Calculated properties

| Compound | Space group | Case | Theory | Volume per atom [Å³ per atom] | measured |
|---|---|---|---|---|---|
| WMoSe₄ | P6̄m2 | biaxial ε_∥ = +2.25%, (0001) plane | GFN1-xTB (tight binding) | 20 | - |
| InGaZnO₄ | R3m | -3.6% axial strain in the [0001] direction | GGA-PBEsol | 12 | - |
| WNi | P4/mmm | biaxial ε_∥ = -2.4%, (001) plane | PET-OMat-S (machine-learned potential) | 13 | - |
| SrTiO₃ | P6₃/mmc | - | revPBE | 13 | SrTiO3 (Pm-3m): volume 11.91 Å³/atom (diffraction) |